[PBE0] LiNiPO4 (lithium nickel phosphate) (#62) (remark: in its own antiferromagnetic order): net moment = 0.00 μB/atom
[optB86b-vdW] SrFe2As2 (I4/mmm) (remark: in its own antiferromagnetic order): net moment = 0.00 μB/atom
[BLYP] half-Heusler titanium cobalt antimonide: net moment = 0.00 μB/atom
[r2SCAN+D3] Mn2Al3Si3O14H3 (#11) (remark: D3 may have made this false; in its own antiferromagnetic order): net moment = 0.00 μB/atom
[BLYP] lithiophilite (lithium manganese(II) phosphate) (remark: in its own antiferromagnetic order): net moment = 0.00 μB/atom
[revPBE] ilmenite nickel titanium trioxide (remark: in its own antiferromagnetic order): net moment = 0.00 μB/atom; vs experiment: saturation moment per atom 0.446 μB (in a saturating field, 1.5 K, pulsed-field magnetisation)
[revPBE+D3] Nb (Im-3m): net moment = 0.00 μB/atom
[vdW-DF-cx] infinite-layer NiLaO2 (remark: in its own antiferromagnetic order): net moment = 0.00 μB/atom
[r2SCAN+rVV10] spinel cadmium dichromium tetraoxide (remark: in its own antiferromagnetic order): net moment = 0.00 μB/atom
[PBEsol] cubic perovskite barium iridium trioxide: net moment = 0.00 μB/atom; vs experiment: BaIrO3 (9R, C2/m): saturation moment per atom 0.006 μB (single crystal, weak ferromagnetism, approximate, below Tc)
[BLYP] MoI2 (molybdenum(II) iodide) (#64) (remark: it relaxed far from the starting structure): net moment = 0.00 μB/atom
[LAK] A15 GaCr3 (#223) (remark: in its own antiferromagnetic order): net moment = 0.00 μB/atom
[MS2] blue bronze Mo10K3O30: net moment = 0.00 μB/atom
[r2SCANh] CaIrO3 (Cmcm) (remark: in its own antiferromagnetic order): net moment = 0.00 μB/atom; vs experiment: saturation moment per atom 0.008 μB (polycrystal, 5 K, SQUID magnetometry)
[B3LYP] TmNi2B2C (thulium nickel borocarbide) (#139) (remark: 4f moments left out): net moment = 0.00 μB/atom
[HSEsol] MnCoNiLi3O6 (#5) (remark: in its own antiferromagnetic order): net moment = 0.00 μB/atom